compound	symmetry	method	remark	result	expt.
Mg2Te3O8	C2/c, #15	HSE06	-	calculated E_g^dir 4.89 eV	-
Ag2GaAlTe4	I-4, #82	HSE06	-	calculated E_g^dir 1.64 eV	-
BeCdSi2P4	I-4, #82	HSE06	-	calculated E_g^dir 2.07 eV	-
Bi3SbSe6	R-3m, #166	HSE06	-	calculated E_g^dir 0.61 eV	-
rock-salt tin(II) telluride	-	HSE06	-	calculated E_g^dir 0.25 eV; calculated band gap including spin-orbit coupling 0.00 eV	band gap 0.3 eV (rock-salt, 0 K, direct), band gap 0.18 eV (rock salt)
VSi2O6	C2/c, #15	HSE06	-	calculated E_g^dir 3.01 eV; density 3.31 g/cm^3; energy relative to competing phases 71 meV/atom	-
Cd2ZnSe2S	Cmc2_1, #36	HSE06	-	calculated E_g^dir 1.98 eV; calculated band gap including spin-orbit coupling 1.90 eV	-
Mg4Te3S	P-43m	HSE06	-	calculated E_g^dir 2.87 eV; calculated band gap including spin-orbit coupling 2.62 eV	-
NdGaTe2	R-3m, #166	HSE06	4f levels left out	calculated E_g^dir 1.47 eV; calculated band gap including spin-orbit coupling 0.34 eV	-
Rb2MoS4	Pnma	HSE06	-	calculated E_g^dir 2.36 eV; calculated band gap including spin-orbit coupling 2.36 eV	-
RbNbSBr4	P4/n, #85	HSE06	-	calculated E_g^dir 2.81 eV; calculated band gap including spin-orbit coupling 2.68 eV	-
silver indium molybdate	C2, #5	HSE06	-	calculated E_g^dir 1.28 eV; calculated band gap including spin-orbit coupling 1.17 eV; density 5.55 g/cm^3	AgInMo2O8 (phase not stated): optical gap 2.25 eV (powder, nanostructure, hydrothermal nanosheets, UV-vis diffuse reflectance)
CuPt-type InGaP2	-	HSE06	-	calculated E_g^dir 1.49 eV; calculated band gap including spin-orbit coupling 1.46 eV	band gap 1.8 eV (spontaneously ordered sample, approximate value), band gap 1.8 eV (CuPt-ordered, 298 K, approximate, spontaneously ordered sample)
Nd2PdO4	Cmce	HSE06	4f levels left out	calculated E_g^dir 1.62 eV; calculated band gap including spin-orbit coupling 1.52 eV	-
CsSbS2	P2_1/c, #14	HSE06	-	calculated E_g^dir 2.79 eV; calculated band gap including spin-orbit coupling 2.59 eV	-
CuAu-ordered InGaSb2	-	HSE06	-	calculated E_g^dir 0.40 eV; calculated band gap including spin-orbit coupling 0.14 eV	Ga0.5In0.5Sb (alloy, F-43m): band gap 0.34 eV